{"formula": "NbFe2In", "sg": "Fm-3m, no. 225", "xc": "MACE-MPA-0 (machine-learned potential)", "minimum optical phonon frequency ω_min at the Γ point (imaginary modes negative) [cm^-1]": 163.6}
{"formula": "Ba2Ag2S2Se", "sg": "C2/m, no. 12", "case": "-1.5% biaxial strain in the (001) plane", "xc": "r2SCAN", "average volume per atom [Å³ per atom]": 28.1}
{"formula": "Hf3FeCo2Pt6", "sg": "C2/m, no. 12", "xc": "MACE-MPA-0 (machine-learned potential)", "ΔE_f [eV per atom]": -0.82}
{"formula": "ZnGeIn4O8", "sg": "R3m", "xc": "HSE06", "calculated direct gap E_g,dir [eV]": 1.518}
{"formula": "CaCdSn2P4", "sg": "I-4, no. 82", "xc": "r2SCAN", "directional harmonic mean hole mass ⟨1/m_h*⟩⁻¹ [m₀]": 0.325}
{"formula": "Ca2CdNSb", "sg": "P4/mmm, no. 123", "xc": "HSE06", "minimum optical phonon frequency ω_min at the Γ point (imaginary modes negative) [cm^-1]": 36.47}
{"formula": "ordered Mo0.25W0.75C", "sg": "Cm, no. 8", "xc": "HSE06", "calculated E_g [eV]": 0.00}
{"formula": "ordered TiSnTe1.5S0.5Se2", "sg": "P1, no. 1", "case": "+3.6% shear strain between [010] and [001]", "xc": "HSE06", "minimum optical phonon frequency ω_min at the Γ point (imaginary modes negative) [cm^-1]": 29.63}
{"formula": "β-BeO", "case": "+2.4% biaxial strain in the (001) plane, other dimensions held", "xc": "HSE06", "calculated direct gap E_g,dir [eV]": 8.684, "lab value": "unstrained BeO (P63mc): band gap = 10.4 eV"}
{"formula": "CsAgC2", "sg": "P4/mmm, no. 123", "xc": "rMS-RPBEl", "CBM effective mass [m₀]": 0.53}
{"formula": "ordered Hg0.25Zn0.75Se0.5Te0.5", "sg": "Pm, no. 6", "xc": "BEEF-vdW", "ΔE_f [eV per atom]": -0.44}
{"formula": "GaAl4P4Bi", "sg": "R3m, no. 160", "xc": "r2SCAN", "density of states within about 0.2 eV of the Fermi energy [states/eV per atom]": 0.078}
{"formula": "Mg3Hf2ZrIr3In3", "sg": "Imm2, no. 44", "xc": "HLE17", "remark": "doubtful", "CBM effective mass [m₀]": 0.72}
{"formula": "chalcopyrite CdSiAs2", "sg": "I-42d, no. 122", "case": "+4.5% shear strain between [110] and [001]", "xc": "PBEsol", "minimum optical phonon frequency ω_min at the Γ point (imaginary modes negative) [cm^-1]": 44.32}
{"formula": "OsOCl2", "sg": "Immm, no. 71", "xc": "HSE06+D3(BJ)", "remark": "without LO-TO splitting", "highest optical phonon frequency at Γ [cm^-1]": 900}
{"formula": "YZrBi", "sg": "I4/mmm, no. 139", "xc": "HSE06", "remark": "without LO-TO splitting", "highest optical phonon frequency at Γ [cm^-1]": 216}
{"formula": "Zn2SnSe4", "sg": "P-42m", "xc": "PBEsol", "CBM effective mass [m₀]": 0.09}
{"formula": "Ga4NPSbAs", "sg": "I-4", "xc": "PET-OMat-S (machine-learned potential)", "remark": "without LO-TO splitting", "highest optical phonon frequency at Γ [cm^-1]": 499}
{"formula": "SrCu2", "sg": "P6/mmm, no. 191", "xc": "PBEsol", "ΔE_f [eV per atom]": 0.00}
{"formula": "Y2Ir2Cu", "sg": "Immm", "xc": "PBEsol", "ΔE_f [eV per atom]": -0.62}
{"formula": "MgMoN2", "sg": "P63/mmc, no. 194", "case": "at 3 GPa", "xc": "r2SCAN", "dilatation ΔV/V [%]": -1.093}
{"formula": "YTiN2", "sg": "R-3m, no. 166", "xc": "r2SCAN", "intrinsic resistivity at 300 K [micro-ohm cm]": 20.9}
{"formula": "Al4AsP3", "sg": "P3m1", "xc": "LDA", "minimum optical phonon frequency ω_min at the Γ point (imaginary modes negative) [cm^-1]": 66.44, "mean electronic dielectric constant ε_∞": 8.731, "n_∞ (orientational average)": 2.955}
{"formula": "BeTe", "sg": "F-43m", "case": "-0.5% uniaxial strain along [001]", "xc": "DD-RSH-CAM", "calculated E_g [eV]": 2.82, "lab value": "unstrained BeTe (F-43m): band gap = 2.8 eV (indirect)"}
{"formula": "CaHgF4", "sg": "P4/mmm", "xc": "LDA", "average volume per atom [Å³ per atom]": 13.2}
{"formula": "Ti3AsN2", "sg": "P63/mmc, no. 194", "case": "on the lattice of Ti3AuN2", "xc": "HSE06", "remark": "doubtful: the average over energy may be far from the value at the Fermi level itself, and can even change the other way", "density of states within about 0.4 eV of the Fermi energy [states/eV per atom]": 0.502}
{"formula": "B4PAs2Sb", "sg": "R3m", "xc": "LDA", "average volume per atom [Å³ per atom]": 13.9}
{"formula": "Al3NPAs", "sg": "Imm2, no. 44", "case": "-3% biaxial strain in the (001) plane", "xc": "PBEsol0", "calculated direct gap E_g,dir [eV]": 1.378}
{"formula": "Z-phase TaCrN", "xc": "HSE12s", "density of states within about 0.2 eV of the Fermi energy [states/eV per atom]": 0.279, "G_VRH [GPa]": 219.6, "VRH-averaged elastic modulus E [GPa]": 542.6, "elastic stiffness constant C11 [GPa]": 719.1, "elastic stiffness constant C12 [GPa]": 254.4, "elastic stiffness constant C13 [GPa]": 151.4}
{"formula": "gamma-MoC", "case": "+2% biaxial strain in the (0001) plane, other dimensions held", "xc": "r2SCAN", "mean nearest-neighbour (NN) spacing [Å]": 2.219, "smallest first-neighbour distance of carbon [Å]": 2.219, "longest C bond length in the first coordination shell [Å]": 2.219}
{"formula": "3R-AgAlO2", "case": "+0.8% biaxial strain in the (10-10) plane", "xc": "HSE06", "average volume per atom [Å³ per atom]": 11.2, "lab value": "unstrained AgAlO2 (P63/mmc): volume = 11.09 Å³/atom (diffraction)"}
{"formula": "In3Ga3Sb5P", "sg": "Cm", "xc": "r2SCAN", "highest Γ-point phonon frequency of the simulation cell [cm^-1]": 317.8, "energy of mixing ΔE_mix (reference states: InGaP2 and InGaSb2, both in space group Cm) [meV/atom]": 38.02}